Simulation summary

* LiAu2 (space group P6/mmm, #191): PBEsol (remark: doubtful) mean distance to the nearest neighbour 2.696 Å, mean distance from the Au site to its 11 nearest neighbours 2.868 Å
* Li2ZrTeO6 (space group R3, #146): revTPSS energy of formation -2.15 eV per atom
* Ba2ZrTiO6 (space group P4/mmm, #123), at 2.5 GPa: PBE lattice constant a 4.131 Å, lattice constant c 8.192 Å, density 6.054 g/cm³, mean distance to the nearest neighbour 2.189 Å, shortest distance from Zr to its first shell of neighbours 2.066 Å, longest distance from Zr to its first shell of neighbours 2.143 Å
* ZB gallium arsenide: LAK volume 23.9 Å³ per atom [experiment: volume = 22.59 Å³/atom (diffraction)]
* antimony telluride (Sb2Te3) (space group R-3m, #166), at 4.5 GPa: PBE+D3(BJ) shear modulus (Hill average) 35.26 GPa, Young's modulus (Hill average) 89.83 GPa, elastic constant C11 108.5 GPa, elastic constant C12 30.96 GPa, elastic constant C13 55.03 GPa, elastic constant C33 97.73 GPa [experiment: Sb2Te3 (R-3m) at ambient pressure: shear modulus = 18 GPa (polycrystal, 300 K, resonant ultrasound), Young's modulus = 45 GPa (polycrystal, 300 K, resonant ultrasound)]
* Hf4Zr3N7 (space group R-3m, #166): r²SCAN density of states within about 0.4 eV of the Fermi level 0.290 states/eV per atom
* CoPtPdZn (space group Pmm2), +2% biaxial strain in the (100) plane: r²SCAN net moment 0.63 μB per atom
* ScInGa2O6 (space group R3), +2.4% biaxial strain in the (0001) plane: SevenNet-l3i5 (machine-learned potential) energy relative to the unstrained cell 13.72 meV/atom, mean in-plane stress, positive in tension 7.929 GPa
* CdSnSSe (space group Pmm2, #25): PET-OMAD-S (machine-learned potential) lowest optical phonon at the zone centre (negative if imaginary) 15.41 cm⁻¹
* NbTaSe2Te2 (space group P-6m2), at 3 GPa: LDA computed band gap 0.00 eV
* KNbO3 (space group Amm2), +2% uniaxial strain along [100], other dimensions held: HSE06@PBE computed smallest direct gap 4.775 eV
* ordered Hf0.5Zr0.5Se5, freestanding sheet, -0.5% biaxial strain in its plane: LDA computed band gap 0.00 eV
* germanium selenide (GeSe), freestanding sheet, on the lattice of GeS: HSE06@PBE ionization potential 4.40 eV
* PbGe7 (space group Pmm2, #25): GFN1-xTB (tight binding) (remark: without LO-TO splitting) top optical phonon 237 cm⁻¹
* PtTe (space group R-3m), -3.6% biaxial strain in the (10-10) plane: rev-vdW-DF2 volume 22.3 Å³ per atom [experiment: unstrained PtTe (R-3m): volume = 22.65 Å³/atom (diffraction)]
* tin selenide (SnSe), freestanding sheet: LDA energy of formation -0.26 eV per atom
* ordered Ge0.5Si0.5C (space group R3m, #160), at 3 GPa: PET-OMAD-S+D3(BJ) (machine-learned potential) volume 11.3 Å³ per atom
* WMoRu2Co4 (space group Amm2, #38), +3% biaxial strain in the (001) plane, other dimensions held: WC density of states within about 0.2 eV of the Fermi level 0.880 states/eV per atom
* niobium disulfide (NbS2), freestanding sheet, +3% biaxial strain in its plane: PET-OMAD-S (machine-learned potential) energy relative to the unstrained cell 16.48 meV/atom, mean in-plane stress, positive in tension 2.650 N/m
* rock-salt silicon carbide: PBE density of states within about 0.2 eV of the Fermi level 0.145 states/eV per atom
* ZrCuPb2 (space group P4/nmm, #129): PBEsol lattice constant a 4.311 Å, lattice constant c 9.102 Å, density 11.18 g/cm³, mean distance to the nearest neighbour 2.863 Å, shortest distance from Zr to its first shell of neighbours 3.016 Å, longest distance from Zr to its first shell of neighbours 3.257 Å
* Be2RuPt (space group P4/mmm, #123): PBE volume 11.1 Å³ per atom
* face-centered cubic copper: GFN1-xTB (tight binding) volume 14.0 Å³ per atom [experiment: volume = 11.49 Å³/atom (180 K, diffraction)]
* HfVS4, sheet: PBEsol lattice constant a 3.401 Å, lattice constant b 5.903 Å, mean distance to the nearest neighbour 2.407 Å, height between the outermost atoms 2.970 Å, shortest distance from S to its first shell of neighbours 2.385 Å, longest distance from S to its first shell of neighbours 2.508 Å